PET-MAD-S 1.6 (machine-learned potential) run on Sn2Ge2STe3 (Cm), -2% biaxial strain in the (010) plane finished: V/N = 27.8 A^3/atom
DFT-PBEsol run on PdAu (R-3m), -0.5% biaxial strain in the (0001) plane finished: V/N = 15.9 A^3/atom
PET-OMAD-S (machine-learned potential) run on TiS (P-6m2) finished: V/N = 14.3 A^3/atom [measured: TiS (R-3m): volume 14.86 Å³/atom (diffraction)]
DFT-r2SCAN run on hexagonal K3Sb finished: V/N = 43.0 A^3/atom [measured: volume 42.02 Å³/atom (diffraction)]
MACE-MPA-0 (machine-learned potential) run on Hf2GeTiO8 (Pm) finished: V/N = 11.5 A^3/atom
DFT-r2SCAN run on L12 FePd3 finished: V/N = 14.4 A^3/atom
r2SCAN+rVV10 run on AlBNSb (P3m1, trigonal) finished: V/N = 16.8 A^3/atom
DFT (LDA) run on Cd4HgS3Se2 (R3m, rhombohedral) finished: V/N = 25.7 A^3/atom